Computed values

Task: estimate the MACE-MPA-0 (machine-learned potential) result for Ga2Sc2Mg (P4/mbm).
Answer: volume 20.1 Å³ per atom
As measured, it has a volume of 20.07 Å³/atom (293 K, diffraction).

Task: estimate the r2SCAN meta-GGA result for InAgSe2 (P4/nmm).
Answer: volume 22.7 Å³ per atom
Experiment gives InAgSe2 (I-42d) a volume of 27.27 Å³/atom (diffraction).

Task: estimate the DFT (PBE) result for AuCuSn2 (P-3m1).
Answer: volume 21.4 Å³ per atom

Q: What does SevenNet-l3i5 (machine-learned potential) give for wilkmanite (Ni3Se4)?
A: The volume is 16.8 Å³ per atom.
Measurements on it find a volume of 16.79 Å³/atom (diffraction).

Q: What does DFT (PBE) give for YCd4SbO4 (P4/mmm)?
A: The volume is 18.5 Å³ per atom.

Task: estimate the DFT (PBE) result for AuNa3O (Pm-3m).
Answer: volume 19.7 Å³ per atom

Task: estimate the DFT (PBE) result for ordered ScIn0.5Ga0.5O3 (R3).
Answer: volume 11.8 Å³ per atom

Q: What does DFT (PBE) give for Hf3ZrO8 (P-42m)?
A: The volume is 11.4 Å³ per atom.